{"compound": "Sn2S3Te", "space_group": "C2/m", "method": "optB86b-vdW", "remark": "doubtful: it includes the strain energy of another functional's geometry", "formation energy [eV/atom]": -0.4}
{"compound": "ZnHg2SeTe2", "space_group": "P3m1", "method": "SCAN+rVV10", "theoretical band gap [eV]": 0.0}
{"compound": "Ni2Ga2Al", "space_group": "P-3m1", "method": "r2SCAN meta-GGA", "lattice constant a [Å]": 4.015, "lattice constant c [Å]": 4.837, "density [g/cm³]": 6.981, "mean distance to the nearest neighbour [Å]": 2.414}
{"compound": "TaPt2", "space_group": "Immm", "system": "at 3 gigapascals", "experiment": "TaPt2 (Cmcm) at ambient pressure: volume = 15.90 Å³/atom (diffraction)", "method": "HSE06 hybrid DFT", "volume [Å³/atom]": 16}
{"compound": "Sc4AsSe3", "space_group": "Cmmm", "system": "+3% (001) biaxial strain", "method": "vdW-DF2", "volume [Å³/atom]": 23}
{"compound": "RbMgAuS2", "space_group": "Cmme", "method": "r2SCAN meta-GGA", "lowest optical phonon at the zone centre (negative if imaginary) [cm⁻¹]": 21.45}
{"compound": "LiAgTeBr6", "space_group": "R3", "method": "r2SCAN+rVV10", "remark": "doubtful", "hole mass (harmonic mean over directions) [m_e]": 2.265}
{"compound": "hexagonal ZnTe", "space_group": "P6_3mc", "system": "-0.75% (10-10) biaxial strain", "experiment": "ZnTe (P63mc): band gap = 2.3 eV (nanostructure, micro-photoluminescence of single nanowires at room temperature)", "method": "HSE06 hybrid DFT", "theoretical smallest direct gap [eV]": 2.304}